HSE gives SnMgPb3S5 (R3m) a theoretical band gap of 0.53 eV.
GGA-PBEsol gives CsPSO2 (Immm) a volume of 24.9 Å³ per atom. Experiment gives CsPSO2 (P21/c) a volume of 23.69 Å³/atom (diffraction).
HSE predicts that GaSc2P (Cmcm) has an elastic Debye temperature of 452.6 K.
PBEsol on HSE06 bands+SOC predicts that ordered Sc0.25Ga0.5Al0.25N (R-3m) has an electron mobility at 300 K (mean over directions) of 162.2 cm²/(V s), an electron mobility at 300 K (in the basal plane) of 170.0 cm²/(V s) and an electron mobility at 300 K (along c) of 146.7 cm²/(V s).
r²SCAN gives Sn2ClF5 (I4mm) a theoretical smallest direct gap of 3.842 eV.
GGA-PBEsol gives Ag5Ir2 (C2/m) an elastic Debye temperature of 245.3 K.
LDA gives AlIr2Ti (I4/mmm) an energy of formation of -0.96 eV per atom.
GGA-PBEsol predicts that CdN6 (C2) (ε_[100] = +1.2%, uniaxial) has a static permittivity of 8.0.
GGA-PBEsol gives ScZrNi2 (Fm-3m) an elastic constant C44 of 46.52 GPa, a Poisson's ratio (Hill average) of 0.352, a longitudinal speed of sound in a polycrystal of 5.361 km/s, a transverse speed of sound in a polycrystal of 2.559 km/s and an elastic Debye temperature of 343.0 K.
GGA-PBEsol gives ordered BeHgSe1.5Te0.5 (R3m) a volume of 23.7 Å³ per atom.
r²SCAN gives VP2 (C2/m) (ε_[001] = -0.8%, uniaxial) a volume of 13.6 Å³ per atom.
PET-MAD-S 1.6 (machine-learned potential) predicts that NbZrCGe (P-3m1) has a bulk modulus of 163 GPa.
MACE-MPA-0 (machine-learned potential) gives TaCaO3 (Imma) a volume of 12.6 Å³ per atom.
HISS+SOC gives SrBaH3I (C2/m) a theoretical band gap of 3.40 eV.
PET-OMat-S (machine-learned potential) predicts that TaTlK2Se4 (I-42m) (-3.6% (001) biaxial strain, out-of-plane dimension fixed) has an energy relative to the unstrained cell of 10.81 meV/atom and a mean in-plane stress, positive in tension of -1.571 GPa.
r2SCAN+D4 predicts that CdAg4N2 (R-3m) (remark: doubtful: it includes the strain energy of another functional's geometry) has an energy of formation of 0.85 eV per atom.
HISS predicts that quaternary Heusler SnNiCoMn ((001) plane strained biaxially by -1%) has a theoretical band gap of 0.00 eV.
BEEF-vdW gives ordered Cd0.25Hg0.5Zn0.25Te (Amm2) a volume of 35.9 Å³ per atom.
MACE-MPA-0+D3(BJ) (machine-learned potential) predicts that 2H-AlCuO2 ((11-20) plane strained biaxially by -1.2%) has a volume of 9.9 Å³ per atom. As measured, unstrained AlCuO2 (P63/mmc) has a volume of 9.99 Å³/atom (diffraction).
GGA-PBEsol predicts that CsAu3Te2 (P-3m1) has a mean electron mass of 0.26 electron masses.
SevenNet-0 (machine-learned potential) gives Mg2CdHgSe4 (Pm) a shear modulus (Hill average) of 9.05 GPa, a Young's modulus (Hill average) of 23.87 GPa, a Poisson's ratio (Hill average) of 0.319, a longitudinal speed of sound in a polycrystal of 2.694 km/s, a transverse speed of sound in a polycrystal of 1.390 km/s and an elastic Debye temperature of 149.1 K.
HSE predicts that SnAlMo6 (Pm-3) has a density of states within about 0.4 eV of the Fermi level of 0.392 states/eV per atom.
r2SCAN+SOC predicts that SnAu2Ba2 (Immm) ((100) plane strained biaxially by -1.5%) has a theoretical band gap of 0.00 eV.
r²SCAN predicts that B19 PtV (Pmma) (ε_[010] = -0.8%, uniaxial) has a longest distance from Pt to its first shell of neighbours of 2.788 Å and a mean transverse strain of 0.173 %.
r²SCAN gives Na2Cu2HfTe4 (C2/m) a mean distance from the Hf site to its 6 nearest neighbours of 2.908 Å.
HSE predicts that La2Zr2O5S2 (I4/mmm) (at 6 GPa) has a theoretical smallest direct gap of 3.145 eV.
PBE0 gives PbCs2BrI3 (Immm) a theoretical band gap of 2.96 eV.
r²SCAN gives PbAuAs (P3m1) (remark: doubtful) a mean Fermi velocity of 9.851 10⁵ m/s.
r²SCAN predicts that Li3SbS4 (P-43m) has a lowest optical phonon at the zone centre (negative if imaginary) of 125.9 cm⁻¹, a mean electronic relative permittivity of 4.171, a long-wavelength refractive index (mean over directions) of 2.042 and a birefringence (extraordinary less ordinary index) of 0.000.
PET-OMAD-S (machine-learned potential) gives InAl4P5 (R3m) (remark: without LO-TO splitting) a top optical phonon of 462 cm⁻¹.
MACE-MPA-0+D3(BJ) (machine-learned potential) predicts that rhombohedral Al4C3 (strained +5.4% in shear between [0001] and [11-20]) has an energy relative to the unstrained cell of 9.578 meV/atom and a shear stress of 4.971 GPa.
LC-ωPBE predicts that Ca2ScIO6 (R3) has a lowest optical phonon at the zone centre (negative if imaginary) of 127.5 cm⁻¹.